DFT results

Calculations on LiH2OCl (Cmcm) with DFT-PBE yield an a-axis length of 7.708 Å, a unit-cell parameter b of 7.811 Å, a lattice parameter c of 7.651 Å, a density ρ of 1.742 g/cm^3, an average nearest-neighbour interatomic distance of 1.443 Å and an average nearest-neighbor distance around Li (CN = 2) of 2.043 Å. Experiment gives LiH2OCl (Cmcm) a = 7.583, b = 7.681, c = 7.623 Å (diffraction, on the paper's own axes). Experiment gives LiH2OCl (tetragonal) a density of 1.78 g/cm³.

Calculations on Ni at the Co position (Ni_Co) (site 3 of 3) in Co5 Fe1 (No. 187) (2.22% Ni-doped) with DFT-PBEsol yield an a-axis length of 2.456 Å, a lattice parameter c of 12.04 Å, an average distance from the dopant site to its 12 nearest neighbors of 2.448 Å and a relative change in mean atomic volume of 0.083 %.